Computed values

1. Li2B4O7 (I41cd, #110): r2SCAN V/N 9.0 Å³/atom [lab value: volume = 8.85 Å³/atom (diffraction)]
2. orthorhombic LuFeO3 (Pnma), on the r2SCAN+U structure: CAM-B3LYP theoretical smallest direct gap 6.78 eV [lab value: optical gap = 2.06 eV (taking the gap as direct, at an unstated temperature, from a Tauc plot of absorbance, on a powder)]